Crystal & Symmetry & System & Theory & Remark & Result & measured \\
\hline
Hf$_3$Sc$_2$N$_4$ & P-3m1 & - & optB88-vdW & - & volume 12.8 Å3/atom & - \\
Ba$_4$PBiO & I4mm & - & DFT-PBEsol & - & formation energy per atom -1.50 eV/atom & - \\
V$_3$N & P6$_3$22 & - & DFT (LDA) & - & electronic DOS in a window of about ±0.2 eV centered on the Fermi energy 1.135 states/eV per atom & - \\
Ta$_4$CN$_3$ & Cmm2 & - & PET-OMat-S (machine-learned potential) & without LO-TO splitting & highest phonon wavenumber at q = 0 (without LO–TO splitting) 664 1/cm & - \\
HgLiKSe$_2$ & I-4m2 & - & PET-OMAD-S (machine-learned potential) & - & elastic constant C$_{44}$ 4.44 GPa; Hill-averaged Poisson ratio 0.321; isotropic aggregate V$_P$ 2.618 km/s; polycrystalline shear wave velocity 1.343 km/s; elastic Debye temperature θ$_D$ 153.2 K & - \\
CO$_2$ (carbon dioxide) & Pnma & - & PET-OMAD-S+D3(BJ) (machine-learned potential) & - & volume 15.2 Å3/atom & CO2 (Pa-3): volume 14.82 Å³/atom (150 K, diffraction) \\
Cu2Te2S & C2/m & +3% biaxial strain in the (001) plane & DFT-PBEsol & - & electronic DOS in a window of about ±0.2 eV centered on the Fermi energy 0.464 states/eV per atom; strain energy per atom 5.514 meV per atom; half-trace of the in-plane stress tensor (compression negative) 1.334 GPa & - \\
MoLiNa$_2$F$_6$ & Fm-3m & - & DFT-PBEsol & - & net magnetic moment μ 0.30 μ_B/atom & - \\